Calculated properties

Cd1 Mg1 Se2 [R3m, #160] by r2SCAN → lowest optical phonon at the zone centre (negative if imaginary) 45.10 cm⁻¹, mean electronic relative permittivity 5.212, long-wavelength refractive index (mean over directions) 2.283
Zr2PbSiO8 [I-4] by PBE+U (remark: doubtful) → electron effective mass 0.86 electron masses
S1 Se1 Zn2 [P3m1, #156], -4.5% biaxial strain in the (0001) plane by PBE → hole mass (harmonic mean over directions) 0.370 m_e
Fe3 La2 Ru3 Si4 [P2/m, #10], -1.5% uniaxial strain along [010], other dimensions held by PBEsol (remark: doubtful) → energy relative to the unstrained cell 3.193 meV/atom
Cd1 Se2 Zn1 [P3m1, #156] by PBEsol → hole mass (harmonic mean over directions) 0.198 m_e
Mo1 Te4 W1 [P-6m2, #187], at 1 GPa by rev-vdW-DF2 → lattice constant a 3.532 Å, lattice constant c 13.88 Å, density 8.746 g/cm³, mean distance to the nearest neighbour 2.736 Å, shortest distance from Mo to its first shell of neighbours 2.733 Å, longest distance from Mo to its first shell of neighbours 2.733 Å
VS2 (vanadium disulfide), freestanding sheet, +3% biaxial strain in its plane by SevenNet-l3i5+D3(BJ) (machine-learned potential) → energy relative to the unstrained cell 20.53 meV/atom, mean in-plane stress, positive in tension 3.664 N/m
Ge1 O8 Si3 [Immm, #71], +4.5% shear strain between [010] and [100] by PBE0@PBE → theoretical smallest direct gap 6.644 eV
N4 Sc1 Ti3 [Pm-3m, #221], +2% biaxial strain in the (001) plane by PBE → density of states within about 0.2 eV of the Fermi level 0.404 states/eV per atom, energy relative to the unstrained cell 14.08 meV/atom, mean in-plane stress, positive in tension 10.73 GPa
A15 Mo3Ga by WC (remark: doubtful: it includes the strain energy of another functional's geometry) → formation energy -0.16 eV per atom; vs observed: formation enthalpy = -66.4 kJ/mol, or -0.172 eV/atom (powder, high-temperature direct synthesis calorimetry)
K1 Li1 O2 [P63/mmc, #194] by LDA → theoretical smallest direct gap 2.733 eV
β-germanium nitride by HSE06@PBE → theoretical band gap 3.63 eV
wurtzstannite copper zinc germanium sulfide by PBEsol → formation energy -0.48 eV per atom
Sc2BiAlO6 [R3] by PBE → bulk modulus 158 GPa
Fe1 Pd2 Pt1 [Pmmm, #47] by PBEsol → formation energy -0.07 eV per atom
orthorhombic nickel germanide by PBE → volume 13.7 Å³ per atom; vs observed: volume = 13.40 Å³/atom (diffraction)